compound & space group & system & theory & remark & result & experimental value \\
\hline
ScAlN2 & R-3m & at 2.5 GPa & DFT (r2SCAN) & - & computed band gap 1.13 eV & - \\
TaB$_{2}$ & P6$_{3}$/mmc & - & DFT-LDA & - & enthalpy of formation -0.71 eV per atom & TaB2 (hexagonal, P6/mmm): formation enthalpy = -209.2 kJ/mol (298 K) \\
hexagonal Sb$_{2}$Te & P$\bar{3}$m1 & uniaxial [1$\bar{1}$00] strain of +1.6% & HSE06+D3(BJ) & - & computed band gap 0.00 eV & - \\
IrFeLaSi$_{2}$ & I$\bar{4}$m2 & - & DFT (PBEsol) & - & elastic stiffness constant C$_{33}$ 194.8 GPa; elastic stiffness constant C$_{44}$ 101.1 GPa; Poisson's ratio ν$_{H}$ in the Hill approximation 0.243; aggregate compressional wave velocity V$_{P}$ 5.468 km/s; polycrystalline shear wave velocity 3.185 km/s; elastic-constant Debye temperature T$_{D}$ 412.6 K & - \\
ZrSrSe$_{2}$ & P6$_{3}$/mmc & - & DFT (PBEsol) & - & enthalpy of formation -1.53 eV per atom & - \\
AlB$_{2}$As$_{3}$ & I$\bar{4}$m2 & - & DFT (PBEsol) & - & cell volume per atom 16.4 Å3/atom & - \\
Y$_{4}$Se$_{3}$STe$_{2}$ & C2 & - & SevenNet-l3i5 (machine-learned potential) & - & cell volume per atom 32.1 Å3/atom & - \\
TiW$_{5}$N$_{6}$ & P$\bar{6}$m2 & - & DFT (PBEsol) & - & theoretical density 14.62 g cm⁻³; average distance from each atom to its closest neighbor 2.158 angstrom; lattice parameter along the a axis 2.845 angstrom; c-axis lattice parameter 17.03 angstrom; average nearest-neighbor distance at the 6-coordinate Ti site 2.166 angstrom & - \\
Ti$_{3}$HfSi$_{2}$C$_{6}$ & P3m1 & - & hybrid DFT (HSE06) & - & computed direct gap E$_{g}$,dir 1.507 eV; m$_{h}$* (harmonic average over directions) 1.739 m₀ & - \\
TaScO$_{4}$ & I$\bar{4}$m2 & uniaxial [001] strain of -0.75% & DFT (r2SCAN) & - & average lateral strain 0.187 % & - \\
Li2NaInCl6 & R3 & - & DFT (r2SCAN) & without LO-TO splitting & highest optical phonon frequency at Γ 285 cm^-1 & - \\
Zn$_{3}$NaKO$_{4}$ & Cm & - & hybrid DFT (HSE06) & - & computed direct gap E$_{g}$,dir 2.853 eV & - \\
Cu$_{3}$KCs$_{2}$As$_{2}$ & R$\bar{3}$m & - & DFT (PBEsol) & doubtful: the cell and its end members may not have kept one structure & mixing energy relative to K$_{3}$Cu$_{3}$As$_{2}$ and Cs$_{3}$Cu$_{3}$As$_{2}$ in the R$\bar{3}$m structure 47.68 meV atom⁻¹ & - \\
Ba$_{6}$S$_{5}$Te & C2/m & - & DFT (PBEsol) & - & softest optical mode frequency at q = 0 (negative if unstable) 61.90 cm^-1; average high-frequency dielectric constant 5.262; directionally averaged long-wavelength refractive index 2.294 & - \\
Pt$_{3}$TeS$_{2}$Se$_{3}$ & Cm & uniaxial [010] strain of -1% & HSE06+D3(BJ) & - & cell volume per atom 19.1 Å3/atom & - \\
InAl$_{2}$Ca$_{2}$ & Immm & - & DFT (PBEsol) & - & electronic density of states near the Fermi level (within about 0.2 eV) 0.639 states/eV per atom; G$_{H}$ 25.90 GPa; VRH Young's modulus 65.29 GPa; direction-averaged Drude plasma frequency 4.910 eV; direction-averaged resistivity scaling figure of merit (ρ$_{0λ}$) 13.54 10⁻¹⁶ Ω m²; Poisson's ratio ν$_{H}$ in the Hill approximation 0.260 & - \\
RuSrTeO$_{6}$ & P312 & P = 20 GPa & PBEsol+DMFT & - & largest persistent d-electron local moment in the paramagnet 1.690 Bohr magnetons; maximum short-time (τ = 0) d-shell moment 2.046 Bohr magnetons & - \\
GaPt$_{2}$CdBa & I$\bar{4}$m2 & - & DFT (r2SCAN) & - & computed band gap 0.00 eV & - \\
MgAgAs-type PtTiGe & - & +3% (110) biaxial strain & PET-MAD-S 1.6 (machine-learned potential) & - & total energy per atom referenced to zero strain 24.32 meV atom⁻¹; average of the two in-plane principal stresses (tension taken as positive) 7.005 GPa & - \\
InCu$_{2}$LaO$_{4}$ & P$\bar{3}$m1 & - & SevenNet-0 (machine-learned potential) & without LO-TO splitting & highest optical phonon frequency at Γ 744 cm^-1 & - \\
AuS$_{2}$Br & C222$_{1}$ & - & HSE06+D3 & - & cell volume per atom 27.0 Å3/atom & - \\
Ga$_{2}$Ti$_{6}$C & P4/mmm & +2% [001] uniaxial strain, lateral dimensions fixed & DFT-LDA & - & electronic density of states near the Fermi level (within about 0.2 eV) 1.057 states/eV per atom; total energy per atom referenced to zero strain 3.666 meV atom⁻¹; uniaxial stress σ (positive in tension) 3.919 GPa & - \\
GeBiSe3 & P-31m & - & SCAN+rVV10 & - & conduction-band effective mass 0.12 m₀ & - \\
SnTi$_{2}$O$_{6}$ & Ima2 & - & DFT (PBEsol) & - & enthalpy of formation -2.44 eV per atom & - \\
CaMg2Pt2 & I4/mmm & - & SCAN & - & electronic density of states near the Fermi level (within about 0.2 eV) 0.337 states/eV per atom & - \\
KAg2RhF6 & R-3 & - & MS2 & doubtful: it includes the strain energy of another functional's geometry & enthalpy of formation -1.61 eV per atom & - \\
B2 RhGa & Pm-3m & - & SOGGA11 & - & computed band gap 0.00 eV & - \\
ottemannite (Sn$_{2}$S$_{3}$) & Pnma & uniaxial [010] strain of +0.5% & PET-MAD-S 1.6 (machine-learned potential) & - & cell volume per atom 24.7 Å3/atom & unstrained Sn2S3 (Pnma): volume = 23.34 Å³/atom (diffraction) \\
Rb3WO3F3 & R3 & - & HSE06+BSE & - & E$_{b}$^exc of the direct-exciton ground state 3.589 eV; energy of the first bright exciton 4.243 eV; refractive index at λ = 589 nm from the Bethe–Salpeter equation 1.622 & - \\
CrMgBr$_{6}$ & R$\bar{3}$ & - & MS-PBEl & - & electronic density of states near the Fermi level (within about 0.2 eV) 0.535 states/eV per atom; spin polarization near E$_{F}$ 86.91 %; largest single-site spin moment (m$_{max}$) 2.763 Bohr magnetons & - \\
ZnBaSi$_{3}$ & I$\bar{4}$m2 & - & DFT (r2SCAN) & - & phonon contribution to the basal-plane electrical resistivity at room temperature 32.61 uOhm cm; phonon resistivity ρ$_{ph}$ parallel to c at room temperature 514.5 uOhm cm; EPC constant λ 0.949; electron MFP at room temperature 4.332 nm & - \\
TaAlCa$_{2}$O$_{6}$ & Fm$\bar{3}$m & - & DFT-LDA & - & conduction-band effective mass 0.66 m₀ & - \\